Calculated properties

Formula	Symmetry	System	measured	Functional	Calculated band gap [eV]
ordered Pb2Si0.5Ge0.5	P4/mmm	(101) surface, 16.6 Å slab	-	PW91	0.00
NaCl-type SnSe	-	(110) surface, 8.4 Å slab	bulk SnSe (orthorhombic GeS type, Pnma): band gap 0.9 eV	GGA-PBE	0.70
GeSc2SeTe3	Imm2	(010) surface, 8.8 Å film	-	HSE	1.23
HfO2	-	(100) film, about 9 Å thick, with Sn for the outermost Hf	-	LDA	0.40
Si2CGe	P3m1	(11-20) surface, 8.6 Å slab	-	r²SCAN	0.00
15R-ZnS	-	(11-20) surface, 7.6 Å slab	bulk ZnS (phase not stated): band gap 3.6 eV (bulk)	PBE+D3	2.75
PbBrI	R3m	2D form, 2 layers thick	-	vdW-DF-cx	2.60
In4GaSb5	I-4m2	-	Ga0.2In0.8Sb (alloy, F-43m): band gap 0.23 eV (polycrystal, 300 K, electrical and optical)	HSE	0.25
Ga2TeSe	P-3m1	sheet, 1 layer	GaTe0.5Se0.5 (alloy, monoclinic, C2/m): band gap 1.8 eV (nanostructure, photoluminescence)	HSE	2.06
KH	Fm-3m	(110) surface, 11.9 Å film	-	LAK	3.06
Ga3In2As4Sb	Cm	-	-	GGA-PBE	0.00
SnGeSi2O8	Pm	-	-	HSE06@PBE	4.30